First-principles data

| crystal | space group | system | experimental value | functional | remark | result |
|---|---|---|---|---|---|---|
| rutile MoO2 | P42/mnm | (101) surface, 10.4 Å film | - | DFT-HSE06 | doubtful: differences from other cells or methods may come from unequal k-meshes, smearings or other settings | maximum site-projected spin moment 1.378 μ_B |
| Ga12PtY4 | No. 229 | In-on-Ga substitution (12-fold site), sublattice concentration 1/24 | - | DFT-r2SCAN | - | substitution energy 0.47 eV |
| Mo2V | No. 63 | - | - | vdW-DF2 | - | average DOS within approximately ±0.2 eV of the Fermi level 0.609 states/eV per atom |
| NiCa2C2 | No. 164 | (010) facet, slab thickness = 4.4 Å | - | DFT-r2SCAN | - | work function 3.05 eV |
| Al3Ag4 | No. 71 | (100) facet, slab thickness = 7.6 Å | - | HSE03 | - | average DOS within approximately ±0.2 eV of the Fermi level 0.259 states/eV per atom |
| Li2MgSiSe2S2 | No. 5 | - | - | optB88-vdW | - | mean atomic volume 22.0 Å³ per atom |
| Ruddlesden-Popper Sr2TiO4 | I4/mmm | - | band gap = 3.25 eV (powder, photoelectrochemical photocurrent spectrum) | B3LYP | - | calculated largest energy gap near the Fermi level 3.768 eV; calculated E_gap (HOMO-LUMO) 3.768 eV |
| Sn2InAu4 | No. 55 | (010) facet, slab thickness = 5.2 Å | - | r²SCAN+SOC | doubtful: it includes the strain energy of another functional's geometry | specific surface energy 0.58 J m-2 |